First-principles data

VTa$_{2}$N$_{3}$ in No. 189 by PBE -> volumetric mass density 11.46 g/cm^3, average nearest-neighbor distance 2.011 Å, a 5.133 Å, length of lattice vector c 2.889 Å, average of the 3 shortest interatomic distances from the V site 1.935 Å
TaPt2Si3 in Pmc21 by r2SCAN -> volumetric mass density 11.88 g/cm^3, average nearest-neighbor distance 2.456 Å, a 3.564 Å, unit cell dimension b 9.337 Å, length of lattice vector c 5.507 Å, average of the 10 shortest interatomic distances from the Ta site 2.721 Å
Ruddlesden-Popper ZrSr$_{2}$O$_{4}$ in No. 139 by PBE -> volumetric mass density 4.974 g/cm^3, average nearest-neighbor distance 2.180 Å, a 4.150 Å, length of lattice vector c 12.81 Å, average of the 6 shortest interatomic distances from the Zr site 2.090 Å
SiGe in I-4m2 by PBEsol -> volumetric mass density 5.031 g/cm^3, average nearest-neighbor distance 2.559 Å, a 4.933 Å, length of lattice vector c 2.732 Å, average of the 6 shortest interatomic distances from the Si site 2.617 Å
titania in No. 152 by PBE -> volumetric mass density 2.193 g/cm^3, average nearest-neighbor distance 1.822 Å, a 5.756 Å, length of lattice vector c 6.323 Å, closest interatomic contact involving titanium 1.822 Å; vs experimental value: TiO2 (phase not stated): density = 4 g/cm³
TaNi3 in Pmmn by r2SCAN -> volumetric mass density 12.33 g/cm^3, average nearest-neighbor distance 2.505 Å, a 4.211 Å, unit cell dimension b 5.064 Å, length of lattice vector c 4.508 Å, average of the 12 shortest interatomic distances from the Ta site 2.583 Å; vs experimental value: a = 4.25, b = 5.114, c = 4.542 Å (diffraction, on the paper's own axes)
SnSiO4 in F-43m by PBEsol -> volumetric mass density 2.595 g/cm^3, average nearest-neighbor distance 1.670 Å, a 8.141 Å, average of the 4 shortest interatomic distances from the Sn site 1.902 Å
face-centered cubic magnesium metal by PBEsol -> volumetric mass density 1.785 g/cm^3, average nearest-neighbor distance 3.174 Å, a 4.489 Å, average of the 12 shortest interatomic distances from the Mg site 3.174 Å; vs experimental value: Mg (hcp, P63/mmc): density = 1.7 g/cm³ (293 K)
WTaB$_{4}$ in No. 187 by PBE -> volumetric mass density 11.85 g/cm^3, average nearest-neighbor distance 1.950 Å, a 3.036 Å, length of lattice vector c 14.34 Å, average of the 10 shortest interatomic distances from the Ta site 2.412 Å
PtWSe$_{4}$ in No. 156 by r2SCAN+rVV10 -> volumetric mass density 8.854 g/cm^3, average nearest-neighbor distance 2.526 Å, a 3.543 Å, length of lattice vector c 11.99 Å, average of the 6 shortest interatomic distances from the Pt site 2.482 Å
YLi2B2C in I4/mmm by PBE -> volumetric mass density 2.932 g/cm^3, average nearest-neighbor distance 1.941 Å, a 3.565 Å, length of lattice vector c 12.16 Å, average of the 4 shortest interatomic distances from the Li site 2.390 Å
Cu$_{4}$AuY in No. 216, +3% biaxial strain in the (001) plane by PBE -> volumetric mass density 9.562 g/cm^3, average nearest-neighbor distance 2.634 Å, min. Y–1NN distance 2.932 Å, maximum distance from Y to its first-shell neighbors 3.126 Å, out-of-plane strain ε$_{⊥}$ for the (001) orientation -3.143 %
GeWSe4 in P2/m by rev-vdW-DF2 -> volumetric mass density 7.049 g/cm^3, average nearest-neighbor distance 2.546 Å, a 5.811 Å, unit cell dimension b 3.511 Å, length of lattice vector c 6.613 Å, angle β between the conventional lattice vectors a and c 91.98 deg
TaBa$_{2}$ScO$_{6}$ in No. 123, P4/mmm order with 33% unlike pairs by r2SCAN -> volumetric mass density 7.042 g/cm^3, average nearest-neighbor distance 2.173 Å
Ti$_{2}$V$_{2}$CN$_{3}$ in No. 25 by PBE -> volumetric mass density 5.619 g/cm^3, average nearest-neighbor distance 2.074 Å, a 2.978 Å, unit cell dimension b 4.190 Å, length of lattice vector c 5.960 Å, average of the 6 shortest interatomic distances from the V site 2.100 Å
B1 rubidium fluoride by PBEsol -> volumetric mass density 3.943 g/cm^3, average nearest-neighbor distance 2.802 Å, a 5.604 Å, average of the 6 shortest interatomic distances from the Rb site 2.802 Å; vs experimental value: density = 3.8665 g/cm³ (NaCl structure), a = 5.65 Å (298 K)
ordered Ga$_{0.5}$Al$_{0.5}$N in No. 156 by r2SCAN -> volumetric mass density 4.749 g/cm^3, average nearest-neighbor distance 1.909 Å, a 3.135 Å, length of lattice vector c 15.37 Å, average of the 4 shortest interatomic distances from the N site 1.920 Å
TaSiC$_{2}$ in No. 156 by PBE -> volumetric mass density 7.796 g/cm^3, average nearest-neighbor distance 1.970 Å, a 3.240 Å, length of lattice vector c 16.38 Å, average of the 4 shortest interatomic distances from the Ta site 2.070 Å
3C-silicon carbide in No. 216 by r2SCAN -> volumetric mass density 3.224 g/cm^3, average nearest-neighbor distance 1.886 Å, a 4.355 Å, average of the 4 shortest interatomic distances from the Si site 1.886 Å; vs experimental value: density = 3.21 g/cm³ (β (3C), 293 K), a = 4.36 Å (3C, 300 K)
Ag2H2PCl in Amm2 by PBE+D3(BJ) -> volumetric mass density 5.200 g/cm^3, average nearest-neighbor distance 1.990 Å, a 3.553 Å, unit cell dimension b 4.093 Å, length of lattice vector c 12.48 Å, average first-shell bond length around the Ag site 2.518 Å
vanadium diselenide in No. 164 by PBE+D3(BJ) (remark: not the ground state) -> volumetric mass density 6.153 g/cm^3, average nearest-neighbor distance 2.470 Å, a 3.299 Å, length of lattice vector c 5.980 Å, average of the 6 shortest interatomic distances from the V site 2.470 Å; vs experimental value: a = 3.355, c = 6.134 Å (CdI2 type)
CoCrY$_{2}$O$_{6}$ in No. 187 by PBEsol -> volumetric mass density 5.332 g/cm^3, average nearest-neighbor distance 1.966 Å, a 3.464 Å, length of lattice vector c 11.53 Å, average of the 5 shortest interatomic distances from the Cr site 1.959 Å
Sn$_{2}$CaSrO$_{6}$ in No. 121 by PBE -> volumetric mass density 5.746 g/cm^3, average nearest-neighbor distance 2.167 Å, a 5.674 Å, length of lattice vector c 8.279 Å, average of the 6 shortest interatomic distances from the Sn site 2.076 Å
WSiC$_{2}$ in No. 160 by PBEsol -> volumetric mass density 8.490 g/cm^3, average nearest-neighbor distance 1.927 Å, a 3.088 Å, length of lattice vector c 16.76 Å, average of the 4 shortest interatomic distances from the W site 2.049 Å
NbMoS$_{4}$ in No. 187 by r2SCAN+D3(BJ) -> volumetric mass density 4.706 g/cm^3, average nearest-neighbor distance 2.436 Å, a 3.251 Å, length of lattice vector c 12.22 Å, average of the 6 shortest interatomic distances from the Nb site 2.453 Å
Al$_{2}$CoFe in No. 26 by PBE -> volumetric mass density 5.608 g/cm^3, average nearest-neighbor distance 2.473 Å, a 4.094 Å, unit cell dimension b 5.021 Å, length of lattice vector c 4.861 Å, average of the 2 shortest interatomic distances from the Al site 2.484 Å
BC8 germanium by PBEsol -> volumetric mass density 5.776 g/cm^3, average nearest-neighbor distance 2.454 Å, a 6.939 Å, closest interatomic contact involving germanium 2.454 Å; vs experimental value: density = 5846 kg/m³ (δ, cubic, metastable, decompressed from high pressure), a = 6.932 Å
YC6 in Pm-3m by r2SCAN (remark: doubtful) -> volumetric mass density 3.989 g/cm^3, a 4.062 Å, average of the 5 shortest interatomic distances from the C site 1.821 Å
lead metastannate in No. 99 by rev-vdW-DF2 -> volumetric mass density 8.879 g/cm^3, average nearest-neighbor distance 2.152 Å, a 4.103 Å, average first-shell bond length around the Sn site 2.018 Å; vs experimental value: PbSnO3 (phase not stated): density = 8.1 g/cm³
AlGaNP in No. 156 by PBE -> volumetric mass density 3.736 g/cm^3, average nearest-neighbor distance 2.070 Å, a 3.533 Å, length of lattice vector c 17.48 Å, average of the 4 shortest interatomic distances from the P site 2.296 Å
platinum silicide in No. 194, at 12 GPa by PBEsol -> volumetric mass density 12.48 g/cm^3, average nearest-neighbor distance 2.467 Å, closest interatomic contact involving platinum 2.467 Å; vs experimental value: PtSi (MnP type, Pnma) at ambient pressure: density = 12.394 g/cm³ (X-ray density)
Al4PN3 in Cm by r2SCAN -> volumetric mass density 2.990 g/cm^3, average nearest-neighbor distance 1.956 Å, a 12.06 Å, unit cell dimension b 3.289 Å, length of lattice vector c 5.700 Å, angle β between the conventional lattice vectors a and c 117.3 deg